With r2SCAN+D3(BJ), we obtain for Nb2MoWSe8 (space group Pm, no. 6) (-1% biaxial strain parallel to (001)) a reflectance at 589 nm of 35.75 %, an index of refraction at 589 nm of 3.880, an extinction coefficient k at 589 nm of 0.584, an index of refraction at 193 nm of 1.807 and an extinction coefficient k at 193 nm of 2.258.
With PBEsol, we obtain for CrRhAs (space group P-62m, no. 189) (ferromagnetic alignment) a DOS within ~0.2 eV of EF of 0.946 states/eV per atom, a spin polarisation of the electronic states near the Fermi level of 28.74 % and a maximum local spin moment of 3.144 μ_B. In experiments on CrRhAs (P-62m), the ordered moment is 2.21 μB (for Cr, 3.5 K, neutron powder diffraction).
Calculations on Ba5BiPO2 (space group Cm, no. 8) with HSE06 yield a calculated direct band gap of 1.761 eV and a median optical transition energy of 3.910 eV.
Calculations on TiTaFeIr (space group F-43m, no. 216) with LDA yield a formation energy from the elements of -0.48 eV atom⁻¹.
With r²SCAN, we obtain for HfZr4In (space group Cmmm, no. 65) a density of 8.063 g/cm3, a nearest-neighbor distance averaged over all atoms of 3.136 Å, an a-axis length of 4.458 Å, a b lattice parameter of 13.78 Å, a lattice parameter c of 4.412 Å and a mean Hf-site bond distance (CN = 12) of 3.163 Å.
With PBEsol, we obtain for CaPb2Te3 (space group C2/c, no. 15) (remark: doubtful) a harmonic mean of the directional hole effective masses of 0.196 mₑ.
Calculations on cubic perovskite strontium ferrate(IV) (space group Pm-3m, no. 221) with HSE06 yield a total magnetic moment per atom of 0.80 μB per atom. Measurements on it find a saturation moment per atom of 0.7 μB (in a saturating field, 4 K, pulsed-field magnetization along [111]).
Calculations on PNi2GaO6 (space group R3) with MACE-MPA-0 (machine-learned potential) (remark: without LO-TO splitting) yield a highest-frequency Γ mode without LO–TO splitting of 754 cm⁻¹.
Calculations on CaYLi2Sn2 (space group P-3m1, no. 164) with OFR2 (remark: doubtful: it includes the strain energy of another functional's geometry) yield a formation energy from the elements of -0.66 eV atom⁻¹.
With MS2, we obtain for Hf4SnS9Se (space group P3m1, no. 156) (P = 8 GPa) a calculated E_gap of 0.39 eV.
Calculations on PtNO2F6 (space group Cmmm, no. 65) (-1.6% uniaxial strain parallel to [010]) with rev-vdW-DF2 yield a total magnetic moment per atom of 0.10 μB per atom.
Calculations on Zn2CdO3 (space group Cmc21, no. 36) with MS-B86bl yield a calculated direct band gap of 0.435 eV.